Simulation summary

| compound | symmetry | theory | atomic volume [Å³ per atom] | expt. |
|---|---|---|---|---|
| W-Ni compound W3Ni | Pm-3m | PBEsol | 14.4 | - |
| rock salt RbCl | Fm-3m | PBEsol | 35.0 | volume 35.60 Å³/atom (diffraction) |